Computed values

Task: estimate the HSE06 result for AgAlSe$_2$ (silver aluminum selenide) in P3m1, No. 156 (-1.5% axial strain in the [1$\bar{1}$00] direction).
Answer: mean transverse strain 0.404 %

Task: estimate the SevenNet-l3i5 (machine-learned potential) result for BiPtSbZr$_6$ in P$\bar{6}$, No. 174.
Answer: volume 22.6 Å³ per atom

Q: What does r²SCAN give for AsGa$_4$NPSb in I$\bar{4}$, No. 82?
A: The density is 5.458 g/cm³, the mean distance to the nearest neighbour is 2.182 Å, the lattice constant a is 5.464 Å, the lattice constant c is 10.61 Å and the mean distance from the Ga site to its first shell of neighbours is 2.001 Å.

Q: What does rVV10 give for Cl$_6$Cu$_2$Sn in R$\bar{3}$, No. 148?
A: The bulk modulus is 21 GPa.

Task: estimate the DD-r2SCANH result for TaNO in C2/m.
Answer: computed smallest direct gap 3.913 eV
Experiment gives TaNO (C2/m) a smallest direct gap of 2.59 eV (powder, optical).

Q: What does r2SCAN+rVV10+SOC give for PbS$_4$Sb$_2$ in R$\bar{3}$m, No. 166?
A: The formation energy is -0.38 eV per atom.

Task: estimate the PBEsol result for AuV$_8$ in I4/mmm, No. 139.
Answer: volume 13.4 Å³ per atom

Q: What does rMS-RPBEl give for SrW2O6 in C2/m (-1.5% biaxial strain in the (001) plane, other dimensions held)?
A: The computed band gap is 1.43 eV.